DFT results

GeSiO<sub>4</sub> in I-4, #82 | G0W0 with spin-orbit coupling | computed electronic band gap: 8.62 eV
Hf2Mn3Ir in R-3m | DFT-r2SCAN | computed electronic band gap: 0.00 eV
Ni<sub>2</sub>N in P4/mmm, #123 | DFT-r2SCAN | computed electronic band gap: 0.00 eV
Magnéli phase V<sub>5</sub>O<sub>9</sub> | DFT-HSE06 | computed electronic band gap: 1.46 eV; vs lab value: band gap = 0.2 eV
MgAl<sub>2</sub>SiN<sub>4</sub> in Pmn2<sub>1</sub>, #31 | DFT-r2SCAN | computed electronic band gap: 4.89 eV
Ba<sub>2</sub>S<sub>3</sub> in C2/m, #12 | DFT-HSE06 | computed electronic band gap: 2.61 eV
Ca3Ti2O7 in Cmc21 | DFT-HSE06 | computed electronic band gap: 4.09 eV; vs lab value: band gap = 3.94 eV (single crystal, 300 K, optical absorption)
Sc<sub>2</sub>CoP in Amm2, #38 | DFT-r2SCAN | computed electronic band gap: 0.00 eV
Na<sub>2</sub>LiP in P6<sub>3</sub>/mmc, #194 | r2SCAN+rVV10 | computed electronic band gap: 1.38 eV
MgSc2S4 in Fd-3m | DFT-HSE06 | computed electronic band gap: 2.63 eV; vs lab value: band gap = 3.0 eV (powder, 300 K, optical)
RbLiS in P4/nmm, #129 | r2SCAN+rVV10 | computed electronic band gap: 3.45 eV
Rb2LiAlF6 in Fm-3m | DFT-HSE06 | computed electronic band gap: 9.95 eV
CaBeO<sub>2</sub> in P3<sub>1</sub>21, #152 | DFT-HSE06 | computed electronic band gap: 6.88 eV
Bi<sub>3</sub>AsTe<sub>6</sub> in R3m, #160 | DFT-HSE06 | computed electronic band gap: 0.79 eV
Zn<sub>4</sub>Se<sub>3</sub>S in I-42m, #121 | DFT-r2SCAN | computed electronic band gap: 2.04 eV
Sc<sub>2</sub>NCl in R-3m, #166 | DFT-r2SCAN | computed electronic band gap: 0.00 eV